formula & symmetry & case & functional & remark & calculated lowest direct bandgap [eV] & expt. \\
\hline
w-BN & P63mc & +1.6% biaxial strain in the (10-10) plane & GW (G0W0@PBE) & - & 10.11 & BN (hexagonal (h-BN), P63/mmc): smallest direct gap 6.4 eV (film, 300 K, photocurrent spectroscopy) \\
β-lithium alanate & - & +2% uniaxial strain along [001], other dimensions held & HSE06@PBE & - & 4.896 & - \\
Sb₂Se₂Te & R-3m & +1% biaxial strain in the (0001) plane & LDA & doubtful: the gap is so narrow that the bands may be crossed or inverted & 0.044 & - \\
alpha-germanium(II) selenide & - & - & revTPSS & - & 0.959 & smallest direct gap 1.15 eV (single crystal, room-temperature absorption) \\
HfZrO4 & Cmmm & +0.5% biaxial strain in the (001) plane & GW (G0W0@PBE) & - & 5.102 & - \\
lithium bromide & P6₃/mmc & -3% biaxial strain in the (10-10) plane, other dimensions held & PBE0 & - & 7.019 & unstrained LiBr (NaCl structure, Fm-3m): band gap 7.6 eV \\
ordered In₀.₂₅Ga₀.₇₅Se & P3m1 & +2.4% uniaxial strain along [11-20] & HSE06+D3(BJ) & - & 1.162 & - \\
RbBr₂I & P4/mmm & - & PBE & - & 1.274 & - \\
thallium indium sulfide-III & - & +1% biaxial strain in the (11-20) plane & PW91 & - & 1.274 & unstrained TlInS2 (layered, C2/c): smallest direct gap 2.58 eV (10 K, absorption and reflection spectroscopy) \\
NbSe2Br2 & C2/m & +3.6% biaxial strain in the (001) plane & GW (G0W0@PBE) & - & 1.525 & - \\
Ta2O5 & Cmmm & +3% uniaxial strain along [001] & HSE06@PBE & - & 4.207 & unstrained Ta2O5 (Amm2): band gap 4.0 eV (powder, diffuse reflectance) \\
Zn2SSe & P3m1 & +3% uniaxial strain along [11-20] & PBEsol+D3(BJ) & - & 1.731 & - \\